First-principles data

| Compound | Symmetry | Case | experiment | Functional | Remark | Result |
|---|---|---|---|---|---|---|
| α-Ga2O3 | - | -1.2% biaxial strain parallel to (10-10) | Ga2O3 (alpha (corundum, rhombohedral), R-3c): electron mass 0.297 m_e (film, in the basal plane, infrared ellipsometry) | r²SCAN | - | average electron effective mass 0.25 m₀ |
| SrAlGeH | P3m1, #156 | +1% biaxial strain parallel to (10-10) | - | GGA-PBEsol | - | average electron effective mass 0.22 m₀ |
| La4SbTe3 | Cmmm | on the lattice of La4AsTe3 | - | HSE | - | calculated Eg 0.0 eV |
| V6MnCo | Cmmm | +0.75% biaxial strain in the (010) plane | - | HSE | - | volume per atom 12 Å^3/atom |
| LiNbSe3 (lithium niobium selenide) | R-3, #148 | - | - | vdW-DF-C09 | - | volume per atom 22 Å^3/atom |
| NbOBrI2 | C2/m, #12 | ε_biax = +1% in the (010) plane, all other strains zero | - | HSE06+D3(BJ) | - | calculated smallest valence-to-conduction band gap at the same k-point 1.444 eV |
| HgTl2PbBr4 | C2/m | -1.5% biaxial strain in the (100) plane, other dimensions held | - | GLLB-SC | - | average electron effective mass 0.36 m₀ |
| In2GaAlN4 (indium gallium aluminum nitride) | Amm2, #38 | uniaxially strained by +1% along [100] | - | GGA-PBEsol | - | volume per atom 13 Å^3/atom |
| Ba4Sn2SO7 | C2/m, #12 | - | - | PET-MAD-S 1.6 (machine-learned potential) | without LO-TO splitting | highest optical phonon frequency at Γ 636 cm⁻¹ |
| intermetallic Fe6GaTl | P4/mmm, #123 | +0.75% biaxial strain parallel to (001) | - | CHGNet 0.3.0 (machine-learned potential) | doubtful: it relaxed to a cell whose proportions differ from the given one's by over 8% | strain energy per atom 0.275 meV per atom; ⟨σ∥⟩ (tension positive) 0.359 GPa |
| AgHgAl2O4 (silver mercury aluminum oxide) | P-6m2, #187 | - | - | MACE-MPA-0 (machine-learned potential) | - | elastic modulus C44 14.31 GPa; Poisson's ratio (Voigt–Reuss–Hill average) 0.325 |
| Rb2InBiI6 (rubidium indium bismuth iodide) | R3, #146 | - | - | HSE12s | - | calculated Eg 1.6 eV |
| intermetallic V2ZrCo3 | P4/mmm, #123 | - | - | GGA-PBEsol | - | density of electronic states g(E) within roughly 0.2 eV on either side of the Fermi level 1.041 states/eV per atom; spin polarisation near the Fermi level 25.87 %; largest local spin magnetic moment μ_spin 1.128 μB; magnetocrystalline anisotropy energy (positive for an easy axis) -0.013 meV per atom; magnetocrystalline anisotropy energy per unit volume (positive values favor an easy axis) -0.158 MJ/m³; orbital magnetic moment μL of the most magnetic species 0.019 μB |
| intermetallic CoNi5 | P2/m, #10 | - | - | GGA-PBEsol | - | a 4.247 Å; b 2.440 Å; lattice parameter c 6.002 Å; ρ_calc 9.408 g/cc; average nearest-neighbor distance 2.437 Å; ∠(a, c) of the conventional cell 90.24 ° |
| Mn2AlB2 MAB phase | Cmmm | spins parallel | - | LDA | - | magnetization M 0.0 μB per atom |
| intermetallic CrRuFe2 | P4/mmm, #123 | uniaxially strained by +1.6% along [110] | - | BEEF-vdW | doubtful | volume per atom 13 Å^3/atom |
| NaAuTe2 (sodium gold telluride) | C2/m, #12 | - | - | LDA | - | density of electronic states g(E) within roughly 0.2 eV on either side of the Fermi level 0.186 states/eV per atom; mean Fermi speed 8.105 10⁵ m/s |
| C5H6N4S | P21, #4 | - | - | HSE06+D3 | - | calculated smallest valence-to-conduction band gap at the same k-point 2.190 eV |
| MgGeIn2Ga2O8 | Cm, #8 | - | - | r²SCAN | - | orientationally averaged effective hole mass (harmonic average) 1.983 m₀ |
| WMo3Se8 | P-6m2 | -1% biaxial strain in the (0001) plane | - | evGW0@r²SCAN | - | calculated Eg 1.3 eV |
| intermetallic TiAu4 | I4/m, #87 | uniaxially strained by +3% along [110] | - | r²SCAN | - | volume per atom 17 Å^3/atom |
| Mg4As2N | I4/mmm, #139 | - | - | PET-OMat-S (machine-learned potential) | - | lowest optical phonon frequency at Γ (imaginary shown as negative) 91.69 cm⁻¹ |
| D019 WCo3 | P63/mmc | +1.6% biaxial strain in the (10-10) plane, other dimensions held | - | EAM (force field) | - | strain energy per atom -48.96 meV per atom; ⟨σ∥⟩ (tension positive) -1.996 GPa |
| C18H10Cl2N2 | P21/c, #14 | - | - | SevenNet-l3i5+D3(BJ) (machine-learned potential) | doubtful: it relaxed to a cell whose proportions differ from the given one's by over 8% | formation energy from the elements 0.0 eV per atom |
| ZnIn2GeAs4 | I-42m, #121 | lattice parameters set to ZnIn2SnAs4 values | - | HSE | - | calculated smallest valence-to-conduction band gap at the same k-point 0.317 eV |
| C12H8AuN5O3 | C2, #5 | -1.5% biaxial strain parallel to (001) | - | rVV10 | - | calculated Eg 1.0 eV |
| intermetallic HfIr2Cu | P4/mmm, #123 | - | - | GGA-PBEsol | - | volume per atom 15 Å^3/atom |
| InSbSe2 | R-3m, #166 | - | - | PET-OMat-S (machine-learned potential) | - | Hill shear modulus 17.07 GPa; VRH Young's modulus 45.32 GPa; elastic modulus C11 65.81 GPa; elastic modulus C12 26.93 GPa; elastic modulus C13 37.33 GPa; elastic modulus C33 58.87 GPa |
| wurtzite BeTe | P63mc, #186 | - | - | r²SCAN | - | elastic-constant Debye temperature TD 337.9 K |
| CdHgZn2Te4 (cadmium mercury zinc telluride) | Pm, #6 | - | - | Stillinger-Weber (force field) | - | lowest optical phonon frequency at Γ (imaginary shown as negative) 47.16 cm⁻¹ |
| Ba2MnAl2O6 (barium manganese aluminum oxide) | R-3m, #166 | - | - | LDA | doubtful: it includes the strain energy of another functional's geometry | formation energy from the elements -2.5 eV per atom |
| intermetallic Mg4Sc6HfZr | I4/mmm, #139 | -2% biaxial strain parallel to (001) | - | GGA-PBEsol | doubtful | strain energy per atom 4.041 meV per atom |